hexagonal BaAgSn [#194] | optB86b-vdW | density of states within about 0.2 eV of the Fermi energy 1.199 states/eV per atom
orthorhombic AuGe$_2$SiP$_4$ [#42] | SevenNet-0 (machine-learned potential) (remark: doubtful: the cell is unstable against strain in DFT) | B$_0$ 58 GPa
tetragonal Cs$_2$MgI$_4$ [#139] | r2SCAN meta-GGA | electron effective mass 0.47 m₀
hexagonal ScGa$_2$ [#191] | r2SCAN meta-GGA | wavenumber of the lowest-lying optical phonon at the Brillouin zone centre (negative if imaginary) 45.00 1/cm
cubic ScRhNiHg [#216] | vdW-DF-cx | density of states within about 0.2 eV of the Fermi energy 0.620 states/eV per atom | avg. Fermi velocity v$_F$ 3.389 10⁵ m/s
rhombohedral AcGaF$_6$ [#166], under 8 GPa | HSE06+BSE | E$_b$^exc of the direct-exciton ground state 1.220 eV | n$_{BSE}$(589 nm) 1.648
trigonal Ti$_3$TaAl$_2$C$_2$ [#156] | OFR2 | density of states within about 0.2 eV of the Fermi energy 0.353 states/eV per atom
AgLi2AsS4 [I-42m] | HSE06 hybrid DFT | computed bandgap energy 2.55 eV
cubic Mo$_6$AlSn [#200] | TM | average volume per atom 15.8 A^3/atom
tetragonal LaAu$_2$Zn$_2$ [#139] | r²SCAN-L | average volume per atom 21.1 A^3/atom
L10 FePt | r2SCAN meta-GGA | density of states within about 0.4 eV of the Fermi energy 0.613 states/eV per atom | spin polarisation of the electronic states near the Fermi level -54.40 % | largest local magnetic moment (spin contribution) 3.288 μB; vs experiment: ordered moment 2.8 μB (for Fe, by neutron diffraction, on a bulk sample)
rhombohedral ordered In$_{0.8}$Ga$_{0.2}$As$_{0.6}$Sb$_{0.4}$ [#160], under 6 GPa | N12 | average volume per atom 26.9 A^3/atom